## Mg2O4Si [Cmc2_1], -1.2% biaxial strain in the (001) plane
HSE12 results
theoretical smallest direct gap: 7.484 eV
measured: unstrained Mg2O4Si (forsterite, Pnma): band gap = 8.7 eV (300 K, normal-incidence specular reflectance)

## Ge2Si [P-3m1], +1.5% biaxial strain in the (0001) plane, other dimensions held
r2SCANh results
theoretical smallest direct gap: 0.965 eV

## AlN [P6_3/mmc]
DFT (PBEsol) results
theoretical smallest direct gap: 5.059 eV
measured: AlN (F-43m): smallest direct gap = 5.93 eV (film, spectroscopic ellipsometry)

## Cl2Cs2F4Pt [I4/mmm], +1% uniaxial strain along [001]
HSE06 hybrid DFT results
theoretical smallest direct gap: 3.613 eV